Within r²SCAN+U, CuCd2(PO4)2 in P-1 is found to have an atomic volume of 12.6 Å^3/atom. Experiment gives it a volume of 12.51 Å³/atom (295 K, diffraction).